formula & symmetry & system & experiment & functional & remark & result \\
\hline
Sb$_{2}$Se$_{2}$Te & R3m, No. 160 & silicon incorporated on the selenium sublattice (SiSe) (6-fold site), 1 out of 14 & - & rVV10 & - & substitution energy E$_{sub}$ 2.29 eV \\
NiPdZn10 & Imm2 & - & - & r2SCAN & - & E$_{f}$ -0.18 eV/atom \\
delafossite RhPdO$_{2}$ & - & - & - & HSE06 & - & density of states within about 0.2 eV of the Fermi energy 0.092 states/eV per atom \\
Ti4TaRu & C2/m & Zr substituting for Ti (next to 1 Ru), 1 in 24 & - & rev-vdW-DF2 & - & density of states within about 0.4 eV of the Fermi energy 1.189 states/eV per atom \\
Sr$_{2}$MgPt$_{2}$Sn$_{3}$ & Cm, No. 8 & (0 1 0) surface, 8.8 Å slab & - & r2SCAN & - & density of states within about 0.2 eV of the Fermi energy 0.405 states/eV per atom \\
RuPS & P2$_{1}$/c, No. 14 & (0 0 1) surface, 10.8 Å slab & - & r2SCAN & - & theoretical minimum direct energy gap 0.608 eV \\
MoRh$_{2}$Al & P4/mmm, No. 123 & - & - & r2SCAN & - & average volume per atom 13.8 Å^3/atom \\
Zn$_{3}$SeTe$_{2}$ & Cc, No. 9 & (0 1 0) surface, 18.8 Å slab & - & r2SCAN+D4 & - & electron affinity 3.51 eV \\
Cd$_{3}$SbBr$_{3}$ & Pm, No. 6 & mercury incorporated on the cadmium sublattice (HgCd) (site 1 of 3), 1 out of 12 & - & TM & - & theoretical largest gap near E$_{F}$ 0.858 eV; theoretical E$_{LUMO}$ − E$_{HOMO}$ 0.858 eV \\
inverse Heusler Mn$_{2}$FeAl & F$\bar{4}$3m, No. 216 & (1 1 0) surface, 6.0 Å slab & - & PBEsol & doubtful & net magnetic moment μ 0.50 Bohr magnetons per atom \\
Ir$_{21}$AlCd$_{2}$ & Immm, No. 71 & - & - & HSE06 & doubtful: it includes the strain energy of another functional's geometry & E$_{f}$ -0.03 eV/atom \\
tetradymite Bi$_{2}$Te$_{2}$S & - & iodine incorporated on the tellurium sublattice (ITe), 1 out of 14 & - & r2SCAN+D4 & - & substitution energy E$_{sub}$ 0.10 eV \\
Ta$_{2}$Nb$_{3}$VN$_{6}$ & P$\bar{6}$m2, No. 187 & tin incorporated on the niobium sublattice (Sn$_{\mathrm{Nb}}$) (site 2 of 2), 1 out of 12 & - & PBEsol & - & substitution energy E$_{sub}$ 5.46 eV \\
MgCo & Fd$\bar{3}$m, No. 227 & neutral vacancy on the cobalt sublattice (VCo) (site 1 of 2), Co-rich case, periodic cell with 24 atoms & - & LDA & doubtful: it includes the strain energy of another functional's geometry & formation enthalpy 2.30 eV \\
Co3Ni3Cu & R3m & Pd substituting for Co (next to 9 Co and 3 Ni), 8.33% Pd & - & PBEsol & - & density of states within about 0.4 eV of the Fermi energy 1.121 states/eV per atom; spin polarization near the Fermi level -60.73 %; total magnetization of the cell 24.98 μ_B; maximum atom-resolved spin moment 1.702 μ_B \\
BeZn$_{2}$STe$_{2}$ & P6$_{3}$mc, No. 186 & (10$\bar{1}$0) surface, 6.9 Å slab & - & HSE12+SOC & - & electron affinity 3.03 eV \\
CsScUSe5 & Cmcm & - & - & PBEsol & - & density of states within about 0.4 eV of the Fermi energy 0.779 states/eV per atom; spin polarization near the Fermi level 94.83 %; maximum atom-resolved spin moment 1.843 μ_B \\
Sc$_{4}$C$_{2}$SSe & P$\bar{6}$m2, No. 187 & - & - & OFR2 & - & density of states within about 0.2 eV of the Fermi energy 0.070 states/eV per atom \\
MgPbSn$_{4}$Se$_{6}$ & P2/m, No. 10 & neutral vacancy on the selenium sublattice (VSe) (site 3 of 4), 24-atom supercell & - & HSE06 & - & theoretical E$_{LUMO}$ − E$_{HOMO}$ 0.193 eV \\
double perovskite Sr$_{2}$AlTaO$_{6}$ & - & hafnium incorporated on the strontium sublattice (HfSr), 1 out of 8 & - & HSE06 & - & theoretical largest gap near E$_{F}$ 3.610 eV; theoretical E$_{LUMO}$ − E$_{HOMO}$ 1.615 eV \\
TiPt$_{3}$Te$_{8}$ & P$\bar{3}$m1, No. 164 & rhodium incorporated on the platinum sublattice (RhPt) (site 1 of 2), 1 out of 12 & - & rVV10 & - & density of states within about 0.4 eV of the Fermi energy 0.563 states/eV per atom \\
Ba$_{3}$Ti$_{2}$InO$_{9}$ & P$\bar{3}$m1, No. 164 & neutral vacancy on the barium sublattice (VBa) (site 1 of 2), 30-atom supercell & - & r2SCAN & - & density of states within about 0.4 eV of the Fermi energy 0.287 states/eV per atom; spin polarization near the Fermi level 21.04 %; total magnetization of the cell 2.003 μ_B; maximum atom-resolved spin moment 0.823 μ_B \\
Sn$_{2}$BiSb$_{3}$Te$_{8}$ & Cm, No. 8 & neutral vacancy on the tellurium sublattice (VTe) (site 6 of 8), 42-atom supercell & - & DD-RSH-CAM & - & theoretical E$_{LUMO}$ − E$_{HOMO}$ 0.195 eV \\
GaAlSb$_{2}$ & Pmn2$_{1}$, No. 31 & - & - & evGW0@r2SCAN & - & theoretical energy gap 1.19 eV \\
La$_{2}$PdCu$_{3}$As$_{4}$ & C222, No. 21 & gold incorporated on the copper sublattice (AuCu) (4-fold site), 1 out of 9 & - & r2SCAN & - & lattice constant c 9.838 Å; ⟨d$_{NN}$⟩ (dopant site, 4-fold coordination) 2.698 Å; relative variation of the volume per atom 1.231 % \\
ScTiNi2 & P4/mmm & (110) surface, 4.3 Å film & - & r2SCAN & - & density of states within about 0.2 eV of the Fermi energy 0.986 states/eV per atom \\
CdHgOSe & Pca2$_{1}$, No. 29 & (1 0 0) surface, 16.7 Å slab & - & r2SCAN & - & electron affinity 5.15 eV \\
Sc$_{3}$NbPd$_{12}$ & P4/mmm, No. 123 & - & - & PBEsol & - & density of states within about 0.4 eV of the Fermi energy 0.455 states/eV per atom \\
Hf$_{3}$Ru$_{2}$NiGa$_{2}$Al & Amm2, No. 38 & - & - & PET-OMat-S (machine-learned potential) & - & E$_{f}$ -0.62 eV/atom \\
Zr$_{3}$Au$_{2}$In & P4/mmm, No. 123 & (1 1 0) surface, 8.7 Å slab & - & r2SCAN & - & average distance from each atom to its closest neighbor 2.929 Å; slab thickness between the outermost nuclei 6.931 Å; shortest interatomic distance 2.862 Å \\
Y4Rh3Au & P4/mmm & - & - & r2SCAN & - & lattice parameter along the a axis 3.427 Å; lattice constant c 14.12 Å \\
chalcopyrite CuInTe$_{2}$ & - & zirconium incorporated on the copper sublattice (ZrCu), 1 out of 8 & undoped CuInTe2 (I-42d): band gap 0.95 eV & HSE06 & doubtful: the moment doesn't fit the electron count, so bands are partly filled on this k-mesh & theoretical largest gap near E$_{F}$ 0.384 eV; theoretical E$_{LUMO}$ − E$_{HOMO}$ 0.000 eV; total magnetization of the cell 1.748 μ_B; maximum atom-resolved spin moment 0.851 μ_B \\